DFT results

| Crystal | Symmetry | System | measured | Functional | Remark | B0 [GPa] |
|---|---|---|---|---|---|---|
| SrLa2SnO6 | R-3, rhombohedral | - | - | GGA-PBEsol | - | 95 |
| Ti2GeAs3 | P-4m2 | - | - | PET-MAD-S 1.6 (machine-learned potential) | - | 103 |
| CrO2 | R3m, rhombohedral | - | CrO2 (P42/mnm): bulk modulus = 235 GPa (powder, high-pressure X-ray diffraction) | r²SCAN+D3(BJ) | - | 106 |
| CaTiSeO6 | P312 | - | - | SevenNet-l3i5 (machine-learned potential) | - | 103 |
| Pd7Pb | Fm-3m | on the lattice of Ag7Pb | - | GGA-PBEsol | - | 72 |
| AgCu2Cl4 | P-42m, tetragonal | - | - | GFN1-xTB (tight binding) | - | 20 |
| MnCo7 | P-6m2, hexagonal | - | - | GGA-PBEsol | doubtful | 227 |
| BaCuZn2 | R3m, rhombohedral | - | - | MACE-MPA-0 (machine-learned potential) | - | 39 |